Computed values

Rh3La2Ge (R-3m, no. 166), -1.5% biaxial strain in the (0001) plane by DFT (PBEsol) -> density of states within about 0.2 eV of the Fermi level 0.541 states/eV per atom, energy relative to the unstrained cell 5.822 meV/atom, mean in-plane stress, positive in tension -3.378 GPa
In6Sb3Te2Se (C2/m) by LDA+SOC -> volume 26.7 Å³ per atom
h-BN-type ZnO (P63/mmc) by OFR2 -> volume 11.3 Å³ per atom [experiment: ZnO (P63mc): volume 11.90 Å³/atom (293 K, diffraction)]
Li2CsN (P1, no. 1) by DFT (PBEsol) -> hole mass (harmonic mean over directions) 1.355 m_e
HfZrGe2O8 (Immm, no. 71), at 5 GPa by r²SCAN+SOC -> volume 10.8 Å³ per atom
bismuthinite (bismuth sulphide), +1.2% shear strain between [010] and [100] by DD-RSH-CAM -> calculated smallest direct gap 2.156 eV [experiment: Bi2S3 (Pnma): smallest direct gap 1.7 eV (electrodeposited film)]
ordered Cd0.25Zn0.75O (Pmm2, no. 25) by r2SCAN meta-GGA -> lowest optical phonon at the zone centre (negative if imaginary) 66.93 cm⁻¹, mean lattice thermal conductivity at 300 K 15.25 W/(m K), mean lattice thermal conductivity at 300 K with a single isotope of each element 16.19 W/(m K)
TaNb2Mo3 (Amm2) by HSE06 hybrid DFT -> calculated band gap 0.00 eV